scandium tin fluoride (Sc₂SnF₈) (Cmmm) was studied in r2SCAN+rVV10, where its density equals 3.29 g cm⁻³ and its E_coh equals 5.47 eV atom⁻¹. CuPt-type In₀.₅Al₀.₅P was studied in r2SCAN+rVV10, where its calculated energy band gap equals 1.62 eV. In the lab, In0.5Al0.5P (alloy, F-43m) shows a smallest direct gap of 2.69 eV (film, 5 K).